{"compound": "ZnNa2GeO4(1 1 0) surface", "space_group": "C2221", "system": "thickness t = 10.9 Å", "method": "DFT-PBEsol", "average nearest-neighbor distance [Å]": 1.898, "film thickness (nucleus to nucleus) [Å]": 9.083, "shortest nearest-neighbor distance [Å]": 1.723}
{"compound": "orthorhombic W2C(0 0 1) surface", "system": "thickness t = 7.8 Å", "method": "PET-OMat-S (machine-learned potential)", "E_surf [J m⁻²]": 2.98}
{"compound": "ZnMgO2", "space_group": "Cm", "system": "nickel incorporated on the zinc sublattice (NiZn) (site 1 of 4), 12.5% Ni doping", "method": "DFT (r2SCAN)", "lattice constant a [Å]": 21.26, "unit-cell parameter b [Å]": 3.258, "cell parameter along the c axis [Å]": 5.648, "mean distance between the dopant and its 4 nearest neighbours [Å]": 1.978, "volume change per atom [%]": -0.156}
{"compound": "Zn4CdSe5", "space_group": "I-4m2", "method": "PBEsol+D3(BJ)", "remark": "doubtful: it includes the strain energy of another functional's geometry", "heat of formation [eV/atom]": -0.57}
{"compound": "ZnSiO3", "space_group": "Ibam", "system": "In substituting for Si, 25% In", "method": "DFT-PBEsol", "mean distance between the dopant and its 4 nearest neighbours [Å]": 2.029, "volume change per atom [%]": -10.78}
{"compound": "SnPb2S2Se(0 1 0) surface", "space_group": "Cm", "system": "thickness t = 6.4 Å", "method": "DFT-PBE", "electron affinity (EA) [eV]": 3.85}
{"compound": "ilmenite-type SnZnO3(0001) surface", "space_group": "R-3", "system": "thickness t = 19.1 Å", "method": "DFT-PBE", "E_surf [J m⁻²]": 0.34}
{"compound": "ZnHg2Te3", "space_group": "Cm", "system": "cadmium incorporated on the zinc sublattice (CdZn), 1/5 substitution", "method": "DFT (LDA)", "lattice constant a [Å]": 7.739, "unit-cell parameter b [Å]": 13.40, "cell parameter along the c axis [Å]": 4.450, "mean distance between the dopant and its 4 nearest neighbours [Å]": 2.768, "volume change per atom [%]": 1.349}
{"compound": "zinc-blende CdS", "space_group": "F-43m", "system": "(110) surface, 16.5 Å film", "method": "WC", "E_surf [J m⁻²]": 0.48}
{"compound": "LaPt5", "space_group": "P6/mmm", "measured": "volume = 18.42 Å³/atom (diffraction)", "method": "SevenNet-l3i5 (machine-learned potential)", "V/N [Å³/atom]": 19.1}
{"compound": "MoIr3", "space_group": "Pm-3m", "system": "(111) surface, 8.9 Å film", "method": "DFT-PBE", "remark": "doubtful: it includes the strain energy of another functional's geometry", "E_surf [J m⁻²]": 2.35}
{"compound": "Sb2SeTe2", "space_group": "P1", "measured": "Sb2SeTe2 (R-3m): band gap = 0.34 eV (296 K, optical transmission)", "method": "HSEsol", "calculated maximum bandgap in the neighbourhood of the Fermi energy [eV]": 0.414, "calculated ε(lowest unoccupied) − ε(highest occupied) [eV]": 0.414}